Simulation summary

| formula | symmetry | system | method | remark | result | experiment |
|---|---|---|---|---|---|---|
| CuAl₃ | C2/m, #12 | - | GGA-PBE | - | mean density of states in a window of roughly ±0.4 eV centred on EF 0.349 states/eV per atom | - |
| (110) zincblende InSb surface | F4̄3m, #216 | 13.8 Å thick | revPBE | - | E_vac − E_CBM 3.61 eV | electron affinity = 4.59 eV (single crystal, (110) face, photoelectric threshold minus gap) |
| W₃S₄Se₂ | Cm, #8 | sheet, 1-layer | optB88-vdW | doubtful | E_vac − E_CBM 3.68 eV | - |
| (112̄0) LaRu₃SiSb surface | P6̄m2, #187 | 5.7 Å thick | PET-OMat-S (machine-learned potential) | - | specific surface energy 1.28 J m⁻² | - |
| Ti2NbN3 | P-3m1 | - | GGA-PBEsol | - | formation enthalpy -1.72 eV per atom | - |
| (110) MgZnO₂ surface | P4/mmm, #123 | 8.6 Å thick | HSE | - | calculated Eg^dir 4.026 eV | MgZnO2 (alloy, P63mc): band gap = 4.5 eV (film) |
| RbKBa3Sr3 | Pm | - | r²SCAN | - | mean density of states in a window of roughly ±0.4 eV centred on EF 1.354 states/eV per atom; enthalpy of mixing ΔH_mix from the P6̄m2 end members RbKBa₆ and RbKSr₆ -1.581 meV atom⁻¹ | - |
| (100) R-Nb₂O₅ surface | C2/m, #12 | 19.4 Å thick | HSE06@PBE | - | E_vac − E_CBM 3.68 eV | Nb2O5 (phase not stated): electron affinity = 4.25 eV (from conduction band minimum versus vacuum) |